Calculated properties

Q: What does r²SCAN give for CaCo3VO8 (space group R-3m)?
A: The net magnetization is 0.0 μB per atom.

Task: estimate the LDA result for NiPtFe2 (space group Pmm2, orthorhombic).
Answer: net magnetization 1.5 μB per atom

Q: What does GGA-PBE give for Sn2Ag3Co3 (space group P4mm, tetragonal) (at 10 GPa)?
A: The net magnetization is 0.2 μB per atom.

Q: What does HSE06 give for Bi2TiFeO6 (space group Amm2)?
A: The net magnetization is 0.4 μB per atom.

Q: What does GGA-PBEsol give for Fe2PrGe2 (space group I4/mmm, tetragonal) (+2.25% shear strain between [100] and [001]) (remark: doubtful)?
A: The net magnetization is 0.3 μB per atom.
In experiments on unstrained Fe2PrGe2 (I4/mmm), the saturation moment per atom is 0.6 μB (in a saturating field, along c, 2 K, SQUID magnetisation at 55 kOe).

Q: What does WC give for FeScO3 (space group R-3, rhombohedral)?
A: The net magnetization is 0.0 μB per atom.

Q: What does GGA-PBEsol give for Ru3Mn3AsP2 (space group P-6, hexagonal) (on the lattice of Mn3Ni3AsP2)?
A: The net magnetization is 0.8 μB per atom.

Task: estimate the LDA result for SbVAs2Cl2 (space group P3m1).
Answer: net magnetization 0.1 μB per atom

Q: What does HSE06 give for Al2TiBiO6 (space group R3, rhombohedral)?
A: The net magnetization is 0.1 μB per atom.

Task: estimate the GGA-PBEsol result for NiCoSi2 (space group Pmm2, orthorhombic).
Answer: net magnetization 0.1 μB per atom

Task: estimate the revPBE result for NiCoPBr (space group P3m1, trigonal).
Answer: net magnetization 0.5 μB per atom

Q: What does GGA-PBEsol give for Fe2PF (space group R-3m, rhombohedral) (on the lattice of Co2PF) (remark: doubtful)?
A: The net magnetization is 0.4 μB per atom.

Task: estimate the optB88-vdW result for Fe3NiN (space group Pm-3m, cubic).
Answer: net magnetization 1.6 μB per atom
As measured, it has a saturation moment per atom of 1.44 μB.

Task: estimate the HSE06 result for Sr2RuSnO6 (space group P4/mmm).
Answer: net magnetization 0.2 μB per atom

Q: What does revTPSS give for FePd (space group R-3m, rhombohedral)?
A: The net magnetization is 1.6 μB per atom.
Measurements on Fe0.5Pd0.5 (alloy, Fm-3m) find a saturation moment per atom of 1.604 μB.

Task: estimate the PBE+U result for MnLiF5 (space group C2/c, monoclinic).
Answer: net magnetization 0.4 μB per atom

Q: What does GGA-PBEsol give for PdCo3 (space group Imm2, orthorhombic)?
A: The net magnetization is 1.4 μB per atom.

Q: What does PBE+U give for Al4Ga2Pt6Eu (space group Immm, orthorhombic)?
A: The net magnetization is 0.5 μB per atom.

Q: What does revPBE give for LiFePO4 (space group Pnma) (remark: not the ground state)?
A: The net magnetization is 0.6 μB per atom.
Experimentally, LiFePO4 (Pnma) has a saturation moment per atom of 0.6286 μB (orthorhombic olivine, single crystal, in a saturating field, 5 K, pulsed-field magnetization).

Task: estimate the SCAN result for FePd3Ni3Al (space group P-4m2).
Answer: net magnetization 0.7 μB per atom

Task: estimate the PBE+U result for HgFe2O4 (space group I41/amd).
Answer: net magnetization 0.0 μB per atom

Task: estimate the GGA-PBE result for AlCo2Ti (space group P4/mmm, tetragonal) (-4.5% uniaxial strain along [001], other dimensions held).
Answer: net magnetization 0.2 μB per atom
Experimentally, unstrained AlCo2Ti (L2_1, Fm-3m) has a saturation moment per atom of 0.175 μB.

Q: What does GGA-PBE give for LuFeB3C (space group Pbam)?
A: The net magnetization is 0.0 μB per atom.

Q: What does LDA give for CoHfSi (space group F-43m, cubic)?
A: The net magnetization is 0.1 μB per atom.